- NbMoCo6 (space group P-6m2), -2.4% axial strain in the [11-20] direction: DFT-PBE cell parameter a 5.133 Å, cell length c 4.135 Å, mass density 9.708 g cm⁻³, mean nearest-neighbour (NN) spacing 2.452 Å, minimum distance from Nb to its nearest neighbors 2.505 Å, longest Nb–X distance (X = first-shell neighbor) 2.586 Å
- ZrSiC2 (space group R3m): PET-OMAD-S (machine-learned potential) single-crystal elastic constant C44 24.23 GPa, Poisson's ratio (Voigt–Reuss–Hill average) 0.346, longitudinal wave velocity of the polycrystalline aggregate 7.199 km/s, aggregate shear-wave velocity V_S 3.495 km/s, Debye temperature from elastic constants 494.5 K
- Ga3ScO6 (space group R32): MACE-MPA-0+D3(BJ) (machine-learned potential) aggregate shear-wave velocity V_S 3.750 km/s, Debye temperature from elastic constants 574.6 K
- PbZnSeTe (space group R3m): DFT-PBE conduction-band effective mass 0.22 m_e
- ZnSiN2 (space group P3m1): PBE+D3(BJ) hole effective mass (harmonic mean over directions) 0.633 m_e, polycrystalline shear modulus in the Voigt-Reuss-Hill approximation 93.80 GPa, Young's modulus (Voigt–Reuss–Hill average) 239.8 GPa, single-crystal elastic constant C11 313.5 GPa, single-crystal elastic constant C12 121.1 GPa
- hexagonal zinc telluride (space group P63mc): DFT-PBE polycrystalline shear modulus in the Voigt-Reuss-Hill approximation 22.09 GPa, Young's modulus (Voigt–Reuss–Hill average) 56.67 GPa, single-crystal elastic constant C11 75.24 GPa, single-crystal elastic constant C12 31.70 GPa, single-crystal elastic constant C13 22.26 GPa; vs expt.: ZnTe (F-43m): shear modulus = 23.5 GPa, Young's modulus = 60 GPa (polycrystal, 298 K)
- Ta2NbN3 (space group P-6m2), +1.6% uniaxial strain along [1-100]: DFT-PBE mean lateral strain ε_lat -0.325 %
- cubic strontium hafnate: PET-OMAD-S (machine-learned potential) (remark: without LO-TO splitting) highest-frequency Γ mode without LO–TO splitting 578 1/cm
- L12 NiPt3: DFT-PBEsol single-crystal elastic constant C44 121.2 GPa, largest atomic spin magnetic moment 0.739 μ_B, Poisson's ratio (Voigt–Reuss–Hill average) 0.337, longitudinal wave velocity of the polycrystalline aggregate 4.593 km/s, aggregate shear-wave velocity V_S 2.280 km/s, Debye temperature from elastic constants 316.1 K
- BST50 (space group P4/mmm), +0.75% axial strain in the [001] direction: DFT-PBE (remark: doubtful) hole effective mass (harmonic mean over directions) 1.181 m_e
- SnSiO4 (space group Cmmm), +0.75% equibiaxial strain in (001): rigid-ion Morse (force field) energy difference ΔE with respect to the unstrained lattice 1.690 meV atom⁻¹, half-trace of the in-plane stress tensor (compression negative) 3.552 GPa
- tin(IV) sulfide (space group I-42d): DFT-PBE (remark: doubtful: it relaxed to a cell whose proportions differ from the given one's by over 8%) average volume per atom 30.9 Å^3/atom
- cubic barium titanium oxide (space group Pm-3m), under +1.8% shear between [001] and [110]: DFT-r2SCAN mean nearest-neighbour (NN) spacing 2.161 Å, minimum distance from Ba to its nearest neighbors 2.809 Å, longest Ba–X distance (X = first-shell neighbor) 2.845 Å
- Cu2InAlO4 (space group P-6m2), +2% [0001] uniaxial strain, lateral dimensions fixed: DFT-PBEsol (remark: doubtful) energy difference ΔE with respect to the unstrained lattice 6.086 meV atom⁻¹
- marcasite-type ruthenium diphosphide (space group Pnnm), +3% [100] uniaxial strain, lateral dimensions fixed: DFT (LDA) conduction-band effective mass 0.61 m_e
- 6H-ZnS (space group P63mc), -3% uniaxial strain along [0001]: DFT-PBE lowest q = 0 optical phonon frequency ν_opt (minus sign if imaginary) 41.62 1/cm, mean electronic dielectric constant ε_∞ 5.932; vs expt.: unstrained ZnS (phase not stated): electronic permittivity = 5.13 (single crystal, square of refractive index extrapolated to long wavelength, prism refraction)
- Pb2SnTiO6 (space group Pmm2): DFT-PBE average volume per atom 14.9 Å^3/atom
- Pb4SSeTe2 (space group C2/m), -0.75% uniaxial strain along [100]: DFT (LDA) cell parameter a 14.33 Å, lattice parameter b 4.378 Å, cell length c 7.570 Å, mass density 8.486 g cm⁻³, mean nearest-neighbour (NN) spacing 3.020 Å, minimum distance from S to its nearest neighbors 2.956 Å
- BaSrZr2O6 (space group P4/mmm), -1% biaxial strain in the (001) plane: DFT-PBEsol strain perpendicular to the (001) plane 0.489 %
- TiS2 (space group Fm-3m), on the lattice of ZrS2: DFT-PBE (remark: doubtful) DOS near E_F (about ±0.2 eV) 0.935 states/eV per atom
- rocksalt aluminum nitride: MACE-MPA-0 (machine-learned potential) average volume per atom 8.3 Å^3/atom; vs expt.: AlN (P63mc): volume = 10.43 Å³/atom (diffraction)
- Mo2S3Se (space group P3m1), -3% biaxial strain in the (0001) plane: PBE+D3(BJ) strain perpendicular to the (0001) plane 1.124 %
- V2S5 (space group Cmmm), at 1 GPa: DFT-PBE cell parameter a 4.597 Å, lattice parameter b 14.68 Å, cell length c 4.497 Å, mass density 2.870 g cm⁻³, mean nearest-neighbour (NN) spacing 2.259 Å, minimum distance from S to its nearest neighbors 2.200 Å; vs expt.: V2S5 (phase not stated) at ambient pressure: density = 3 g/cm³ (specific gravity)
- AlCo2Ni (space group P21/m): PET-OMat-S (machine-learned potential) lowest q = 0 optical phonon frequency ν_opt (minus sign if imaginary) 129.5 1/cm
- Ga3AlAs4 (space group Pmm2): DFT-PBEsol calculated energy band gap 0.75 eV; vs expt.: Ga0.75Al0.25As (alloy, F-43m): band gap = 1.81 eV (film, 300 K, direct, reflectivity)
- Sn2GeSi (space group P3m1), -0.75% equibiaxial strain in (0001): DFT-PBE cell parameter a 4.295 Å, cell length c 7.144 Å, mass density 4.920 g cm⁻³, mean nearest-neighbour (NN) spacing 2.637 Å, minimum distance from Sn to its nearest neighbors 2.629 Å, longest Sn–X distance (X = first-shell neighbor) 2.689 Å
- SrCaH4 (space group Pmn21): SevenNet-l3i5 (machine-learned potential) polycrystalline shear modulus in the Voigt-Reuss-Hill approximation 24.25 GPa, Young's modulus (Voigt–Reuss–Hill average) 61.13 GPa, Poisson's ratio (Voigt–Reuss–Hill average) 0.261, longitudinal wave velocity of the polycrystalline aggregate 5.250 km/s, aggregate shear-wave velocity V_S 2.987 km/s, Debye temperature from elastic constants 416.0 K
- YPdGa2 (space group Cmmm): PET-OMAD-S (machine-learned potential) polycrystalline shear modulus in the Voigt-Reuss-Hill approximation 31.83 GPa, Young's modulus (Voigt–Reuss–Hill average) 85.69 GPa
- GaAlB2N4 (space group Cm), +1.5% axial strain in the [001] direction: PBE0@PBE calculated direct gap E_g,dir 5.955 eV
- Al3As2Sb (space group P3m1): PET-OMAD-S (machine-learned potential) polycrystalline shear modulus in the Voigt-Reuss-Hill approximation 32.74 GPa, Young's modulus (Voigt–Reuss–Hill average) 83.22 GPa, single-crystal elastic constant C11 107.6 GPa, single-crystal elastic constant C12 38.18 GPa, single-crystal elastic constant C13 32.99 GPa, single-crystal elastic constant C33 121.4 GPa
- ThTc2Si2 (space group I4/mmm), -0.8% equibiaxial strain in (001): DFT-r2SCAN (remark: without LO-TO splitting) highest-frequency Γ mode without LO–TO splitting 387 1/cm
- Mo3CrN4 (space group P2/m): PET-OMat-S (machine-learned potential) K_0 326 GPa